1. cubic NbW (space group Fd-3m, No. 227): HSE06 cell volume per atom 16.6 A^3/atom
2. NbGa (space group Cmcm): r2SCAN-L cell volume per atom 16.6 A^3/atom
3. Sr2CaSbBr2Cl (space group P4/mmm): PBEsol cell volume per atom 34.1 A^3/atom
4. rhombohedral Cl6K2LaRb (space group R3, No. 146): PET-MAD-S 1.6 (machine-learned potential) cell volume per atom 36.1 A^3/atom
5. SnSi3 (space group Pmmn): WC cell volume per atom 23.6 A^3/atom
6. orthorhombic FePt4Rh (space group Amm2, No. 38): MACE-MPA-0 (machine-learned potential) cell volume per atom 14.9 A^3/atom
7. monoclinic AlGaN4Sc2 (space group C2/m, No. 12), +2.4% biaxial strain in the (001) plane: r²SCAN cell volume per atom 10.4 A^3/atom
8. monoclinic Cd2HgSe4Zn (space group Cm, No. 8): Stillinger-Weber (force field) cell volume per atom 26.5 A^3/atom
9. orthorhombic AgInSnTa (space group Pmmm, No. 47): vdW-DF-cx cell volume per atom 19.4 A^3/atom
10. rhombohedral CdHgSe2 (space group R3m, No. 160): vdW-DF2 cell volume per atom 33.2 A^3/atom
11. InGa2AlN2As2 (space group Pm): PET-OMat-S (machine-learned potential) cell volume per atom 17.9 A^3/atom
12. alpha-GeTe, -1% uniaxial strain along [1-100]: LDA cell volume per atom 25.9 A^3/atom [experiment: unstrained GeTe (Fm-3m): volume = 26.81 Å³/atom (diffraction)]